Simulation summary

When Ag2HgGeSOTe2 in P1 is calculated with GGA-PBEsol, the E_form is -0.24 eV atom⁻¹. When LuBiO4 in C2/c is calculated with SevenNet-l3i5 (machine-learned potential), the E_form is -2.03 eV atom⁻¹. When Mo7CrN8 in P3m1 is calculated with HSE06, the E_form is -0.35 eV atom⁻¹. We ran OFR2 on BaPt2Al2 in I4/mmm (remark: doubtful: it includes the strain energy of another functional's geometry) and found that its E_form is -0.95 eV atom⁻¹. We ran r²SCAN on Sr2Al3 in Cmcm and found that its E_form is -0.25 eV atom⁻¹. When Li2AgAsSeS3 in Cm is calculated with PET-MAD-S 1.6 (machine-learned potential), the E_form is -0.68 eV atom⁻¹. We ran r2SCAN+D3(BJ) on α-sodium monouranate and found that its E_form is -2.84 eV atom⁻¹. Experiment gives Na2UO4 (Pbam) a formation enthalpy of -1890 kJ/mol (298.15 K, solution calorimetry). We ran PET-OMat-S (machine-learned potential) on Sr4Ca2Pt3Li3 in P1 and found that its E_form is -0.51 eV atom⁻¹. We ran HSE06 on Ru4Co4Au in I4/mmm and found that its E_form is 0.67 eV atom⁻¹. We ran WC on Pb2Ta2O7 in C2/m (remark: doubtful: it includes the strain energy of another functional's geometry) and found that its E_form is -2.27 eV atom⁻¹. When ordered Hf0.5Zr0.5NbN2 in C2/m is calculated with r²SCAN, the E_form is -1.56 eV atom⁻¹. We ran PET-OMat-S (machine-learned potential) on CuAuB2S4 in P1 and found that its E_form is -0.19 eV atom⁻¹. We ran r2SCAN+SOC on Y2Cu2Ga in C2/c (remark: doubtful: it includes the strain energy of another functional's geometry) and found that its E_form is -0.44 eV atom⁻¹. We ran vdW-DF2 on Zr3IrNi2Zn3 in P-62m (remark: doubtful: it includes the strain energy of another functional's geometry) and found that its E_form is -0.41 eV atom⁻¹. We ran MACE-MPA-0 (machine-learned potential) on Fe9Mo3Co2 in Amm2 and found that its E_form is 0.09 eV atom⁻¹. When L21 ScPd2Ga is calculated with LDA (remark: doubtful: it includes the strain energy of another functional's geometry), the E_form is -0.89 eV atom⁻¹. We ran SOGGA on TaMoRuCo5 in Amm2 and found that its E_form is -0.16 eV atom⁻¹. When Bi5SbS3Te6 in Cm is calculated with rVV10, the E_form is -0.26 eV atom⁻¹. When Sc6As2PSb2Bi in C2/m is calculated with PET-MAD-S 1.6 (machine-learned potential), the E_form is -1.32 eV atom⁻¹. When FeCo3Ni2 in P3m1 is calculated with GGA-PBEsol, the E_form is 0.03 eV atom⁻¹. When Sr2LaTaO6 in C2/m is calculated with GGA-PBEsol, the E_form is -3.19 eV atom⁻¹. We ran rev-vdW-DF2 on LaIrIn2 in Cmcm (remark: doubtful: it includes the strain energy of another functional's geometry) and found that its E_form is -0.51 eV atom⁻¹. We ran LDA on MgY2Cu2 in P4/mbm (remark: doubtful: it includes the strain energy of another functional's geometry) and found that its E_form is -0.21 eV atom⁻¹. When Sr2Ag6In in P-3m1 is calculated with r2SCAN+SOC, the E_form is -0.24 eV atom⁻¹.